barium neodymium ruthenium oxide Ba2NdRuO6 in Fm-3m by PBEsol+SOC (remark: doubtful: the run may have ended in a false, metastable or unconverged electronic or spin state) => average DOS within approximately ±0.2 eV of the Fermi level 0.836 states/eV per atom, maximum site-projected spin moment 0.926 μ_B, highest atom-resolved orbital moment m_L in absolute value 0.277 μ_B; vs experimental value: Ba2NdRuO6 (P21/c): ordered moment = 2.3 μB (powder, for Nd, 7 K, neutron diffraction)
Cd2Zn2S3Se in P3m1 by PET-MAD-S 1.6 (machine-learned potential) => mean atomic volume 23.2 Å³/atom
Bi3O in P63/mcm by HSE12s+SOC => theoretical E_gap 0.00 eV
B2S2O9 in C2, at 1.5 GPa by HSE06+D3 => first-shell S bond distance (max.) 1.501 Å, change in cell volume -4.600 %
Cu-Co compound Cu5Co7 in P3m1, on the lattice of Rh5Co7 by r²SCAN => average DOS within approximately ±0.4 eV of the Fermi level 0.660 states/eV per atom, spin polarisation near the Fermi level -57.47 %, maximum site-projected spin moment 2.111 μ_B
Hf5C4N in R-3m by GGA-PBEsol => average DOS within approximately ±0.2 eV of the Fermi level 0.155 states/eV per atom, G_Hill 198.4 GPa, VRH Young's modulus 472.2 GPa, elastic stiffness coefficient c11 515.6 GPa, elastic stiffness coefficient c12 118.4 GPa, elastic stiffness coefficient c13 129.9 GPa
Sr4Te3S in Pm-3m, +2% uniaxial strain along [001], other dimensions held by GGA-PBEsol => average nearest-neighbor distance 3.241 Å, smallest first-neighbour distance of tellurium 3.241 Å, first-shell Te bond distance (max.) 3.305 Å
NaTmSe2 in R-3m by PBEsol+SOC => net magnetic moment μ 0.41 μB/atom
copper niobium selenide Cu3NbSe4 in I-42m by r²SCAN => mean atomic volume 21.8 Å³/atom
lanthanum tungsten oxide LaWO4 in C2/c by vdW-DF2 => theoretical E_gap 0.00 eV
Mn-Ir compound Mn3Ir13 in Amm2 by PET-OMat-S (machine-learned potential) (remark: not the ground state) => G_Hill 175.0 GPa, VRH Young's modulus 419.1 GPa, VRH Poisson's ratio 0.198, polycrystalline P-wave velocity 4.878 km/s, transverse acoustic velocity v_T in polycrystalline form 2.994 km/s, θ_D from elastic constants 406.6 K
C9H8ClNO3 in P-1, at 3 GPa by r²SCAN+D3(BJ) (remark: doubtful) => hole effective mass (harmonic mean over directions) 3.289 mₑ
Ba-Pb compound BaPb5 in P6/mmm by DFT-LDA (remark: doubtful: it includes the strain energy of another functional's geometry) => formation energy -0.28 eV/atom
Sr-In-Pb compound Sr2In6Pb in P-3m1 by GGA-PBEsol => average DOS within approximately ±0.2 eV of the Fermi level 0.453 states/eV per atom, G_Hill 14.91 GPa, VRH Young's modulus 39.84 GPa, elastic stiffness coefficient c11 60.10 GPa, elastic stiffness coefficient c12 30.96 GPa, elastic stiffness coefficient c13 30.59 GPa
TaWCo9Cu in R3m by SevenNet-0 (machine-learned potential) => lowest zone-centre optic mode frequency (negative when imaginary) 76.00 cm^-1
GaB3N2P2, 2D sheet, +2% uniaxial strain in its plane, at right angles to a shortest lattice vector, other dimensions held by LAK => theoretical E_gap 2.04 eV
C16H12O2 in P21 by HSE06+D3 => average O-site bond length (2 nearest neighbors) 1.369 Å
strontium nickel antimonide Sr4Ni3Sb in Pmm2 by HSE => formation energy -0.25 eV/atom
AlIn5N5As in P-6m2 by HLE17 => average DOS within approximately ±0.4 eV of the Fermi level 0.154 states/eV per atom
La6Bi3PTe2 in C2/m by PET-MAD-S 1.6 (machine-learned potential) => mean atomic volume 34.4 Å³/atom
TaWS3Se in P3m1 by HSE06+D3(BJ) => mean atomic volume 18.0 Å³/atom
Ni3Co3Ga2 in Pmmm, +2.4% biaxial strain in the (001) plane by HSE (remark: doubtful: the cell isn't fully relaxed) => average DOS within approximately ±0.2 eV of the Fermi level 0.260 states/eV per atom, spin polarisation near the Fermi level 2.31 %, maximum site-projected spin moment 2.219 μ_B, mean in-plane stress σ_∥ (positive = tensile) 0.786 GPa
lithium yttrium oxide LiYO2 in P4/nmm, on the lattice of LiBiO2 by HSE06+D3 => theoretical smallest valence-to-conduction band gap at the same k-point 3.325 eV, median optical transition energy 9.968 eV
cesium sodium gallium bromide Cs2NaGaBr6 in Fm-3m, on the lattice of Cs2NaInBr6 by WC => m_e* 0.32 mₑ